Computed values

Within HSE06@PBE, zinc indium telluride (space group No. 82) (ε_biax = +1.6% in the (001) plane) is found to have a calculated E_gap of 1.42 eV. In the lab, unstrained ZnIn2Te4 (I-4) shows a band gap of 1.4 eV (indirect, photoconductivity). Cd2HgZnS4 (space group No. 156) (ε_biax = +0.8% in the (0001) plane) was studied in PET-OMAD-S (machine-learned potential), where its cell volume per atom equals 23.7 Å³ per atom. MgZnAs2O7 (space group No. 12) (67% unlike-species pairs, C2 ordering) was studied in DFT (PBEsol), where its a equals 10.32 Å, its b equals 8.588 Å, its unit-cell parameter c equals 6.440 Å and its interaxial angle β in the conventional cell equals 114.7 deg. Within DFT (r2SCAN), Ir4GeSi3 (space group Pm) (on the lattice of Pt4GeSi3) is found to have an electronic density of states near the Fermi level (within about 0.2 eV) of 0.550 states/eV per atom. Within DFT-LDA, cubic perovskite PTO is found to have a frequency of the lowest Γ-point optical mode (negative values denote imaginary frequencies) of -132.5 1/cm. A 2D slab of PbBi2Te4 was studied in HSE06@PBE, where its E_vac − E_VBM equals 5.47 eV. Within revPBE, CuAu-I ordered InGaAs2 (space group P-4m2) (+0.75% biaxial strain in the (001) plane) (remark: without LO-TO splitting) is found to have a highest optical phonon frequency at Γ of 223 1/cm. Ga7P2As5 (space group No. 160) was studied in PET-OMAD-S (machine-learned potential), where its GH equals 38.47 GPa, its Young's modulus (Voigt–Reuss–Hill average) equals 96.96 GPa, its elastic stiffness c11 equals 127.1 GPa, its elastic stiffness c12 equals 41.60 GPa, its elastic stiffness c13 equals 33.20 GPa and its elastic stiffness c33 equals 136.0 GPa. Within MACE-MPA-0 (machine-learned potential), MnFeNi2 (space group No. 47) is found to have a bulk modulus of 153 GPa. Within hybrid DFT (HSE06), ScGaAl2N4 (space group No. 6) (+4.5% (010) biaxial strain, out-of-plane dimension fixed) is found to have a calculated E_gap of 3.78 eV. La5Re3NiO16 (space group P-1) was studied in PBE+U, where its cell volume per atom equals 13.1 Å³ per atom. Experimentally, La5Re3NiO16 (P-1) has a volume of 12.87 Å³/atom (diffraction). Within DFT (PBE), Ag2IBr (space group No. 123) is found to have a formation energy per atom of -0.08 eV/atom.